First-principles data

- ordered Cd$_{0.6}$Hg$_{0.4}$Se$_{0.2}$Te$_{0.8}$ (R3m, No. 160): Stillinger-Weber (force field) (remark: without LO-TO splitting) top zone-centre optical mode 234 cm⁻¹
- CaMoMnP$_{2}$ (I-4m2, No. 119), on the lattice of CaCrMnP2: r²SCAN (remark: doubtful: it relaxed to a cell whose proportions differ from the given one's by over 8%) electronic density of states near the Fermi level (within about 0.2 eV) 0.507 states/eV per atom, electron spin polarization in an energy window around E$_{F}$ -5.19 %, largest atomic spin magnetic moment 3.128 Bohr magnetons
- hexagonal Laves phase Mn$_{2}$Co$_{3}$Ge: HSE volume per atom 13.4 Å³ per atom
- MgMnRu$_{2}$ (R-3m, No. 166), +3% biaxial strain in the (0001) plane: GGA-PBEsol (0001) out-of-plane strain -1.769 %
- hexagonal TaB$_{2}$: LDA electronic density of states near the Fermi level (within about 0.2 eV) 0.331 states/eV per atom, average v$_{F}$ 8.832 10⁵ m/s
- SrBi$_{2}$O$_{6}$ (P-31m, No. 162), +1% uniaxial strain along [11-20]: mBJ calculated band gap 2.50 eV; vs lab value: unstrained SrBi2O6 (P-31m): optical gap 1.93 eV (diffuse reflectance)
- W, -1.5% uniaxial strain along [111]: rSCAN electronic density of states near the Fermi level (within about 0.2 eV) 0.442 states/eV per atom, average v$_{F}$ 8.273 10⁵ m/s
- TaIrGe (P4/nmm, No. 129): r²SCAN calculated band gap 0.00 eV; vs lab value: TaIrGe (cubic half-Heusler (LiAlSi-type), F-43m): band gap 1.64 eV (ceramic, 300 K, UV-vis diffuse reflectance)